First-principles data

Q: What does SCAN give for pentavanadium trisilicide in I4/mcm, no. 140 (remark: in its own antiferromagnetic order)?
A: The magnetic moment is 0.00 Bohr magnetons per atom.

Task: estimate the PBEsol result for chalcopyrite cadmium germanium phosphide.
Answer: optical dielectric constant 12.9
In the lab, it shows an electronic permittivity of 9.85 (chalcopyrite).

Task: estimate the PBE0 result for cubic iron germanide (remark: in its own antiferromagnetic order).
Answer: magnetic moment 0.00 Bohr magnetons per atom
When FeGe (P213) is measured, the saturation moment per atom is 0.5 μB (cubic B20).

Task: estimate the r2SCAN result for rock-salt gadolinium nitride.
Answer: unit cell dimension a 4.998 Å
In experiments on it, a = 4.98 Å.

Task: estimate the G₀W₀@r2SCAN+U with spin-orbit coupling result for spinel ZnFe2O4 in Fd-3m (on the r2SCAN+U structure).
Answer: calculated Eg 3.13 eV
As measured, ZnFe2O4 (Fd-3m) has an optical gap of 1.9 eV (spinel, indirect).

Q: What does PBE0 give for lithium gallium selenide in Pna21, no. 33?
A: The volume is 23.5 Å³/atom.
As measured, it has a volume of 22.98 Å³/atom (diffraction).

Q: What does LDA give for IrSi3 in P63mc?
A: The E_form is 0.03 eV per atom.

Task: estimate the r2SCAN+D4 result for Li2EuGeS4 in I-42m.
Answer: Eu spin moment 6.87 μ_B